Simulation summary

[DFT-PBE] ordered Hf0.75Zr0.25O2 in Amm2, no. 38, -0.5% uniaxial strain along [001]: energy relative to the unstrained cell = 0.297 meV/atom, uniaxial stress, positive in tension = -1.331 GPa
[DFT-PBEsol] bcc Hf: volume = 21.4 Å³/atom [experiment: Hf (P63/mmc): volume = 22.35 Å³/atom (diffraction)]